crystal & space group & case & theory & remark & result & experiment \\
\hline
trigonal Pb8 S1 Se4 Te3 & P3m1, no. 156 & - & GLLB-SC & - & conduction-band effective mass 0.42 m_e & - \\
orthorhombic Al4 Mn1 Ni1 Ru2 & Cmmm, no. 65 & - & PBEsol & - & magnetic moment 0.26 μB per atom & - \\
rhombohedral Mo6 W1 & R-3, no. 148 & (0001) biaxial strain, ε = -3% & PBEsol & - & lattice strain Δd/d0 of the (0001) planes 3.263 % & - \\
orthorhombic Cr1 O8 V3 & Cmmm, no. 65 & (001) biaxial strain, ε = +1% & MACE-MPA-0 (machine-learned potential) & - & E_strain 1.007 meV atom⁻¹; average in-plane stress (tensile positive) 1.508 GPa & - \\
SnPtSe4 & - & sheet, +2% biaxial strain in its plane & r2SCAN & - & E_strain 8.812 meV atom⁻¹; average in-plane stress (tensile positive) 1.745 N/m & - \\
rhombohedral Co1 Ni1 Si3 Ti1 & R3m, no. 160 & - & PBE & - & a-axis length 3.841 Å; lattice parameter c 19.53 Å; ρ 4.987 g/cm3; mean nearest-neighbour distance 2.341 Å; shortest Ni nearest-neighbour distance 2.377 Å; first-shell Ni bond distance (max.) 2.533 Å & - \\
W2MoN3 & R3 & - & PBEsol & - & ΔHf -0.26 eV/atom & - \\
tetragonal C8 Si5 Ti3 & P-4, no. 81 & - & r2SCAN & - & hole effective mass (harmonic mean over directions) 1.577 m_e & - \\
orthorhombic Sb2Se3 (antimony selenide) & Pnma, no. 62 & (100) biaxial strain, ε = +1.5% & PET-OMat-S+D3(BJ) (machine-learned potential) & - & V/N 26.9 Å³ per atom & unstrained Sb2Se3 (Pnma): volume 27.09 Å³/atom (diffraction) \\
tetragonal Bi1 Na1 Te2 & I41/amd, no. 141 & +6.75% shear, axes [110] and [001] & r2SCAN & doubtful: the cells may differ in a second way, such as a distortion that only some of them made, so their differences needn't come from the stated change & E_strain -1.788 meV atom⁻¹; shear stress σs 0.631 GPa & - \\
rock-salt niobium carbide & - & (001) biaxial strain, ε = -2.4% & PET-OMat-S (machine-learned potential) & - & lowest optical phonon frequency at Γ (imaginary shown as negative) 443.6 cm⁻¹ & - \\
orthorhombic In3 Pt3 Sn2 & Pmm2, no. 25 & (100) biaxial strain, ε = +0.5% & PBE & doubtful: the k-mesh, or the interpolation on it, may be too coarse & V/N 23.2 Å³ per atom & - \\
InAlSb2 & P3m1 & - & r2SCAN & - & conduction-band effective mass 0.08 m_e & - \\
InAl2P3 & Cmc21 & -2.25% biaxial strain in the (001) plane & GLLB-SC & doubtful: the k-points may have missed a band edge, or a crossing of bands & conduction-band effective mass 0.40 m_e & - \\
tetragonal Hf1 N2 Ta1 & P4/mmm, no. 123 & - & SevenNet-0 (machine-learned potential) & - & ΔHf -1.35 eV/atom & - \\
trigonal C2 Si1 & P3m1, no. 156 & (0001) biaxial strain, ε = -2.4% & HSE06@PBE & - & calculated smallest valence-to-conduction band gap at the same k-point 4.031 eV & - \\